Computed values

NbNi$_{9}$Ga$_{2}$ in P4/mmm was studied in r2SCAN, where its real part of the dielectric constant at a wavelength of 633 nm equals -9.2 and its imaginary part of the relative permittivity at 633 nm equals 28.

Zr$_{4}$TaRu$_{5}$ in P4/mmm was studied in r2SCAN, where its mean Bader charge on zirconium atoms equals 1.54 e, its mean Bader charge on tantalum atoms equals 1.23 e and its mean Bader charge on ruthenium atoms equals -1.48 e.

Mn$_{2}$Rh$_{2}$O$_{7}$ in Fd-3m was studied in r2SCAN+U, where its mean Bader atomic volume of manganese equals 9.2 Å^3, its mean Bader atomic volume of rhodium equals 10.6 Å^3 and its mean Bader atomic volume of oxygen equals 10.9 Å^3.

SrLaPd$_{4}$ in F-43m was studied in r2SCAN, where its bare intraband plasma frequency ħω_p equals 3.63 eV, its lowest plasmon energy equals 7.96 eV, its localized surface plasmon resonance quality factor −ε$_{1}$/ε$_{2}$ at 633 nm equals 0.11, its solar absorptance of an opaque sample equals 45 %, its T$_{vis}$ of a 10 nm film equals 29 % and its interband ε$_{2}$ averaged over 800–2500 nm equals 27.

Within r2SCAN, Co3Ru in I4/mmm is found to have a Co–Co nearest-neighbor distance of 2.56 Å and a first-neighbor distance r(Co–Ru) of 2.56 Å.

M'-ErTaO$_{4}$ was studied in r2SCAN, where its elastic stiffness C44 equals 62.7 GPa, its elastic stiffness C55 equals 78.5 GPa, its elastic stiffness C66 equals 76.9 GPa, its elastic stiffness C15 equals 19.5 GPa, its elastic stiffness C25 equals -7.2 GPa and its elastic stiffness C35 equals 14.4 GPa.

Within r2SCAN, Y$_{4}$PdPS$_{2}$ in P2/m is found to have an ω$_{p}$ of 2.50 eV, an rms Fermi velocity ⟨v_F²⟩^(1/2) of 3.44 ×10⁵ m/s, a product of resistivity and mean free path of 28.0 ×10⁻¹⁶ Ω m², an ω$_{p}$,min of 2.08 eV, a max. plasma freq. of 2.90 eV and an electrical resistivity times electron mean free path (ρ·λ) for transport along the best axis of 21.9 ×10⁻¹⁶ Ω m².

Within r2SCAN+rVV10, C$_{12}$H$_{14}$CoN$_{4}$O$_{6}$ in P-1 is found to have an average spin moment per Co atom including induced moments of 3 μB.

Within r2SCAN, NiCu$_{2}$Zn$_{3}$ in P4/mmm is found to have a theoretical energy band gap of 0.00 eV.

Within r2SCAN, Ti$_{2}$Nb$_{6}$Sn in C2/m is found to have a bandwidth of hyperbolic dispersion of 0.00 eV and an interband ε$_{2}$ averaged over 800–2500 nm of 61.

Ba$_{2}$YF$_{8}$ in C2/m was studied in r2SCAN, where its electronic density of states at the Fermi level N(E$_{F}$) equals 0.73 per eV per atom.

Cu$_{8}$Zn$_{3}$Si in P1 was studied in r2SCAN, where its ω$_{p}$ equals 7.02 eV, its rms Fermi velocity ⟨v_F²⟩^(1/2) equals 9.26 ×10⁵ m/s, its product of resistivity and mean free path equals 9.77 ×10⁻¹⁶ Ω m², its ω$_{p}$,min equals 6.51 eV, its max. plasma freq. equals 7.33 eV and its electrical resistivity times electron mean free path (ρ·λ) for transport along the best axis equals 8.93 ×10⁻¹⁶ Ω m².

Ba$_{3}$Gd$_{2}$IrO$_{9}$ in P-3m1 was studied in r2SCAN, where its m$_{h}$ (∥ ab) equals 1.6 m0 and its c-axis hole effective mass equals 1.9 m0.

Within r2SCAN, NaMgNiIO$_{6}$ in P312 is found to have a ΔE to next VB (same spin) of 0.00 eV.

Within r2SCAN, La$_{3}$Al$_{9}$Ge$_{2}$ in Immm is found to have a heat of formation of -0.37 eV per atom.

TiPd$_{9}$Te$_{2}$ in P4/mmm was studied in r2SCAN, where its mean Bader charge on titanium atoms equals 1.62 e, its mean Bader charge on palladium atoms equals -0.23 e and its mean Bader charge on tellurium atoms equals 0.24 e.

Within r2SCAN, Y12Fe6Al in Im-3 is found to have a G-modulus of 28.4 GPa, a Young's modulus E of 72.5 GPa, a Poisson's coefficient ν of 0.28, a crystal density of 5.03 g/cc, a bulk modulus −V(∂P/∂V) of 54.1 GPa and a universal anisotropy of 0.05.

Within r2SCAN, MnPtGe in Pnma is found to have a magnetic moment of 0.00 μB/atom. Measurements on MnPtGe (P-62c) find a saturation moment per atom of 1.1 μB (powder, 1.8 K, SQUID magnetometry).

Within r2SCAN, AgIrO$_{4}$ in P-1 is found to have an ω$_{p}$ of 0.99 eV, an rms Fermi velocity ⟨v_F²⟩^(1/2) of 1.38 ×10⁵ m/s, a product of resistivity and mean free path of 76.8 ×10⁻¹⁶ Ω m², an ω$_{p}$,min of 0.70 eV, a max. plasma freq. of 1.22 eV and an electrical resistivity times electron mean free path (ρ·λ) for transport along the best axis of 52.0 ×10⁻¹⁶ Ω m².

Sr$_{3}$RhO$_{6}$ in C2/m was studied in r2SCAN, where its mean Bader atomic volume of strontium equals 16.8 Å^3, its mean Bader atomic volume of rhodium equals 9.5 Å^3 and its mean Bader atomic volume of oxygen equals 14.4 Å^3.

Within r2SCAN+U, CuV$_{3}$(PO$_{4}$)$_{4}$ in Pm is found to have a cell volume per atom of 11.5 Å^3/atom.

CaNi$_{2}$Ga$_{5}$ in Immm was studied in r2SCAN, where its elastic stiffness C11 equals 152 GPa, its elastic stiffness C12 equals 62.5 GPa, its elastic stiffness C13 equals 32.3 GPa, its elastic stiffness C22 equals 160 GPa, its elastic stiffness C23 equals 70.5 GPa and its elastic stiffness C33 equals 150 GPa.

LaYNi in P21/m was studied in r2SCAN, where its 400–700 nm absorption cross section per volume of a sphere in water in the small-particle limit equals 18 μm²/μm³ and its 700–1350 nm absorption cross section per volume of a sphere in water in the small-particle limit equals 5.4 μm²/μm³.

Sc3AgAu2 in P-3m1 was studied in r2SCAN, where its ω$_{p}$ equals 4.34 eV, its rms Fermi velocity ⟨v_F²⟩^(1/2) equals 4.74 ×10⁵ m/s, its product of resistivity and mean free path equals 12.9 ×10⁻¹⁶ Ω m², its ω$_{p}$,min equals 4.11 eV, its max. plasma freq. equals 4.45 eV and its electrical resistivity times electron mean free path (ρ·λ) for transport along the best axis equals 12.4 ×10⁻¹⁶ Ω m².